Within PET-OMAD-S+D3(BJ) (machine-learned potential), laitakarite (Bi$_4$Se$_3$) (No. 166) (+1.6% biaxial strain parallel to (0001), zero out-of-plane strain) is found to have a strain-induced change in total energy of 4.510 meV atom⁻¹ and an average of the two in-plane principal stresses (tension taken as positive) of 1.579 GPa.

orthorhombic SnHf$_2$SiO$_8$ (No. 47) was studied in SevenNet-0 (machine-learned potential), where its cell volume per atom equals 11.5 Å3/atom.

Within PBE, CO2 (C2/c) is found to have a cell volume per atom of 8.0 Å3/atom. In experiments on CO2 (Pa-3), the volume is 14.82 Å³/atom (150 K, diffraction).

hexagonal ordered Ge$_{0.75}$Si$_{0.25}$ (No. 187) (-3% [0001] uniaxial strain) was studied in PBEsol (remark: without LO-TO splitting), where its maximum zone-center phonon frequency (no LO-TO splitting) equals 406 cm-1.

rhombohedral GeMoCSn (No. 160) was studied in r2SCAN+rVV10, where its N(E) within ~0.2 eV of E$_F$ equals 0.825 states/eV per atom and its average Fermi velocity equals 4.105 10⁵ m/s.

Within LDA, α-PbO2-type SnO$_2$ (No. 60) is found to have a cell volume per atom of 11.9 Å3/atom. In experiments on SnO2 (P42/mnm), the volume is 11.91 Å³/atom (diffraction).

orthorhombic NbZr$_3$N$_4$ (No. 65) was studied in PBEsol, where its longest N–X distance (X = first-shell neighbor) equals 2.265 angstrom.

hexagonal HgK$_2$As (No. 194) (ε$_{biax}$ = -1% in the (10$\bar{1}$0) plane) was studied in PBEsol, where its cell volume per atom equals 30.3 Å3/atom.

tetragonal Hf$_3$Ge$_2$ (No. 127) was studied in r2SCAN, where its cell volume per atom equals 18.7 Å3/atom.

trigonal Te (P3121) (+2% biaxial strain in the (0001) plane) was studied in r2SCAN, where its strain-induced change in total energy equals 1.080 meV atom⁻¹ and its average of the two in-plane principal stresses (tension taken as positive) equals 0.290 GPa.

Within PBEsol, ScInO3 (R3c) (-0.5% biaxial strain in the (10-10) plane) is found to have a cell volume per atom of 12.1 Å3/atom.

TiO$_2$-II (ε$_{biax}$ = -1.5% in the (100) plane) was studied in GFN1-xTB (tight binding), where its reciprocal of the direction-averaged inverse hole effective mass equals 1.023 mₑ, its strain-induced change in total energy equals 4.205 meV atom⁻¹ and its average of the two in-plane principal stresses (tension taken as positive) equals -4.999 GPa. When unstrained TiO2 (anatase, I41/amd) is measured, the hole mass is 0.8 m_e (298 K).

Within r2SCAN, monoclinic SnSi$_5$C$_6$ (No. 8) is found to have a calculated band gap of 1.20 eV.

Within optB88-vdW, trigonal IrS$_2$ (No. 164) is found to have a N(E) within ~0.2 eV of E$_F$ of 0.529 states/eV per atom and an average Fermi velocity of 4.244 10⁵ m/s.

orthorhombic VTi$_2$ZrSi$_4$ (No. 47) was studied in WC, where its N(E) within ~0.2 eV of E$_F$ equals 0.599 states/eV per atom.

Within GW (G0W0@PBE), trigonal HgCd$_2$S$_3$ (No. 156) is found to have a calculated band gap of 0.74 eV.